Simulation summary

| formula | space group | system | theory | calculated band gap Eg [eV] | expt. |
|---|---|---|---|---|---|
| AlVTe2O8 | P2_1/c, No. 14 | - | PBE0 | 5.0 | band gap 2.9 eV (UV-vis diffuse reflectance) |
| claudetite (arsenic(III) oxide) | - | - | r²SCAN0 | 6.2 | band gap 4.0 eV (monoclinic) |
| BaCrO4 | Pnma | on the r2SCAN structure | an optimally tuned hybrid with spin-orbit coupling | 5.2 | optical gap 2.63 eV (at an unstated temperature) |
| Ba4B11O20F | Cmc21 | - | HSE06 hybrid DFT | 6.7 | - |
| rubidium iron molybdate (RbFeMo2O8) | P-3m1, No. 164 | - | r²SCAN+D4 | 2.1 | - |
| alpha-ThSi2-type LaSi2 | I41/amd | on the r2SCAN structure | HSE06 hybrid DFT | 0.0 | band gap 0 eV (tetragonal, a metal, no gap) |
| alpha-potassium nitrate | Pnma, No. 62 | - | B3LYP | 5.3 | - |
| pyrope garnet Mg3Al2Si3O12 | - | on the r2SCAN structure | DD-RSH-CAM | 9.2 | band gap 8.7 eV (pyrope, 300 K, normal-incidence specular reflectance) |
| cubic CoSe2 | Pa-3 | - | B3LYP | 0.7 | band gap 0 eV (pyrite, a metal, no gap) |
| EuIn2As2 | P6_3/mmc, No. 194 | - | HSEsol | 0.0 | EuIn2As2 (P63/mmc): band gap 0.1 eV (doped, infrared interband onset) |
| CeMoO4Cl | Pc, No. 7 | - | RPBE | 0.2 | - |
| SnP2S6 | R3, No. 146 | - | HSE06+D3 | 2.3 | band gap 2.3 eV (layered rhombohedral R3, single crystal, UV-Vis-NIR transmission) |
| CaMgSi | Pnma | - | PBE0 | 0.9 | band gap 0.26 eV (photoemission) |
| chalcopyrite zinc silicon phosphide | - | - | SCAN | 1.6 | band gap 2.1 eV (chalcopyrite) |
| Ba2GdInSe5 | Cmc2_1, No. 36 | on the r2SCAN+rVV10 structure | B3LYP | 2.3 | band gap 2.24 eV (diffuse reflectance) |
| KInSe2 | C2/c, No. 15 | - | HSEsol | 2.5 | KInSe2 (C2/c): band gap 2.71 eV (film, UV/visible spectroscopy) |
| B1 ytterbium telluride | - | on the HSE06 structure | r²SCAN with spin-orbit coupling | 0.0 | band gap 1.8 eV (from the 4f states to the 5d bands, at an unstated temperature) |
| indium(III) telluride (In2Te3) | Imm2, No. 44 | - | PBE0 | 1.6 | In2Te3 (α, F-43m): band gap 1.1 eV (298 K) |
| cubic perovskite calcium titanate | - | - | GGA-PBE | 1.9 | CaTiO3 (Pnma): band gap 3.4 eV (single crystal) |
| marcasite ruthenium diphosphide | - | on the r2SCAN structure | PBE0 | 1.7 | optical gap 1.0 eV (ceramic, 298 K, approximate, sintered, diffuse reflectance) |
| Pb5S2I6 | C2/m, No. 12 | on the r2SCAN+rVV10 structure | HSE06 with spin-orbit coupling | 1.9 | optical gap 2.0 eV (approximate value, reflection spectra) |
| cubic cesium hexabromostannate | - | - | LAK | 1.8 | - |
| SrMg3SiN4 | I41/a | on the r2SCAN structure | G0W0@r²SCAN | 4.3 | optical gap 3.9 eV (tetragonal, UCr4C4-type) |
| SbTeI | C2/m | on the r2SCAN+rVV10 structure | mBJ | 1.0 | SbTeI (phase not stated): optical gap 1.28 eV (in the basal plane, light polarised E perpendicular to c) |